DFT results

Compound; Space group; Theory; Remark; Formation energy [eV atom⁻¹]; measured
SnGe2O6; No. 5; SevenNet-0 (machine-learned potential); -; -1.6; -
Zr3CuAu3Pb2; No. 189; SevenNet-l3i5 (machine-learned potential); doubtful: it relaxed to a cell whose proportions differ from the given one's by over 8%; -0.2; -
KH2OCl3; No. 7; PBEsol; -; -1.1; -
In2Al3Sb5; No. 160; r2SCAN+D4; doubtful: it includes the strain energy of another functional's geometry; -0.2; -
VTaC2; P4/mmm; r2SCAN+SOC; -; -0.6; -
Mg2SnPBr3; No. 123; SCAN; -; -1.0; -
CsAgCl2; No. 63; PBE+D4; doubtful: it includes the strain energy of another functional's geometry; -1.3; -
Ag3Al4; R3m; MACE-MPA-0 (machine-learned potential); -; 0.0; -
Pt2Al3; No. 164; PET-MAD-S 1.6 (machine-learned potential); -; -1.1; formation enthalpy -475 kJ/mol (quoted from the de Boer and Pretorius compilations)
AgAu; No. 194; PET-OMat-S (machine-learned potential); -; 0.0; Ag0.5Au0.5 (alloy, Fm-3m): formation enthalpy -0.95 kcal/mol (solid solution)
TaNbP2; No. 44; PBE; -; -1.0; -
Y3Sc4N7; No. 12; PET-OMat-S (machine-learned potential); -; -1.8; -